Q: What does DFT-PBEsol give for SiGe [P3m1] (remark: without LO-TO splitting)?
A: The highest optical phonon frequency at Γ is 477 cm^-1.
Measurements on Si0.5Ge0.5 (diamond-type random alloy, Fd-3m) find a highest zone-centre phonon of 490 cm⁻¹ (film, 300 K, Raman scattering).

Q: What does PET-MAD-S 1.6 (machine-learned potential) give for ordered In₀.₅Ga₀.₅N [P3m1] (remark: without LO-TO splitting)?
A: The highest optical phonon frequency at Γ is 661 cm^-1.

Task: estimate the DFT-PBE result for PbSi₃C₂Ge₂ [Cmm2] (at 5 gigapascals).
Answer: density of states within about 0.2 eV of the Fermi energy 0.241 states/eV per atom

Task: estimate the DFT-r2SCAN result for RuCoSi4 [P4/mmm].
Answer: density of states within about 0.2 eV of the Fermi energy 0.357 states/eV per atom, G_Hill 69.53 GPa, VRH Young's modulus 186.5 GPa, second-order elastic constant C11 271.8 GPa, second-order elastic constant C12 126.4 GPa and second-order elastic constant C13 178.6 GPa

Task: estimate the DFT (LDA) result for zinc-blende CdTe [F-43m].
Answer: calculated direct band gap 0.681 eV
In experiments on CdTe (F-43m), the band gap is 1.5 eV (bulk).

Task: estimate the PET-OMat-S (machine-learned potential) result for a sheet of Hf2VSe6 (-0.5% biaxial strain in its plane).
Answer: energy relative to the unstrained structure 0.437 meV per atom and average in-plane stress σ2D (+ tensile, − compressive) -0.366 N/m

Q: What does DFT-PBEsol give for Sc₂GaBN₄ [Imm2]?
A: The volume per atom is 10.1 Å³/atom.

Q: What does SevenNet-l3i5 (machine-learned potential) give for Ta₄Ti₂C₃N₃ [P6̄2m]?
A: The frequency of the lowest Γ-point optical mode (negative values denote imaginary frequencies) is 118.7 cm^-1.